Sn₄Si₅Ge (Imm2) was studied in r2SCAN+rVV10, where its V/N equals 25.6 A^3/atom.

TaAlPt₄ (F4̄3m) was studied in MACE-MPA-0 (machine-learned potential), where its formation energy equals -0.20 eV per atom.

Within DFT-HSE06, InCdGaF₆ (P312) is found to have a calculated direct band gap of 3.961 eV.

Within DFT-PBEsol, Fe₃CoMn₂ (P4/mmm) (at 5 GPa) (remark: doubtful) is found to have a spin polarization near the Fermi level of -12.28 % and a highest spin moment of any atom of 1.488 Bohr magnetons.

NaLiTlSb (R3m) was studied in WC (remark: doubtful: it relaxed to a cell whose proportions differ from the given one's by over 8%), where its formation energy equals -0.30 eV per atom.

Zr₂N (P4₂/mnm) was studied in DFT-HSE06, where its DOS within ~0.2 eV of E_F equals 0.353 states/eV per atom.

Within DSH+SOC, AuSbO₄ (C2/c) is found to have a calculated electronic band gap of 5.05 eV.

SnTe (Pnma) was studied in DFT (LDA), where its lowest ω_opt(Γ) (< 0 if imaginary) equals 19.20 cm-1.

Within DFT-PBEsol, Al₄PAsSb₂ (R3m) (+2.4% shear strain between [1-100] and [11-20]) is found to have a ΔE vs. the undeformed cell of 1.681 meV per atom and a tangential stress of 0.889 GPa.

ZnSnP2 (P-4m2) (at 2 GPa) was studied in DFT-PBEsol (remark: without LO-TO splitting), where its highest phonon wavenumber at q = 0 (without LO–TO splitting) equals 340 cm-1.

Within DFT-HSE06, MgHf₂Ti (P4/mmm) is found to have an elastic constant C13 of 38.67 GPa, an elastic constant C33 of 149.2 GPa, an elastic constant C44 of 57.27 GPa, a polycrystalline Poisson's ratio ν (Hill average) of 0.232, a longitudinal wave velocity of the polycrystalline aggregate of 4.248 km/s and a speed of sound (shear waves, polycrystal) of 2.511 km/s.

BaAlIn₃ (I4mm) (on the lattice of BaMgIn3) was studied in DFT-r2SCAN, where its DOS within ~0.2 eV of E_F equals 0.282 states/eV per atom, its orientationally averaged unscreened plasma frequency equals 4.026 eV, its free-carrier plasma energy in the ab plane equals 4.668 eV, its ρ × λ (directional average) equals 28.16 10⁻¹⁶ Ω m², its ab-plane ρ × λ equals 21.66 10⁻¹⁶ Ω m² and its ρλ along the c-axis equals 70.45 10⁻¹⁶ Ω m².

Within PET-OMat-S (machine-learned potential), TaNb (P2₁/m) (remark: without LO-TO splitting) is found to have a highest phonon wavenumber at q = 0 (without LO–TO splitting) of 183 cm-1.

GeHfO₄ (Cmmm) was studied in TASK, where its calculated electronic band gap equals 2.94 eV.

tetragonal PbO (+3% uniaxial strain along [001]) was studied in rev-vdW-DF2, where its V/N equals 21.0 A^3/atom. In the lab, unstrained PbO (P4/nmm) shows a volume of 19.64 Å³/atom (2 K, diffraction).

CuCNS (P63mc) (+1.8% shear strain between [0001] and [1-100]) was studied in DFT-PBEsol, where its static dielectric constant equals 5.7.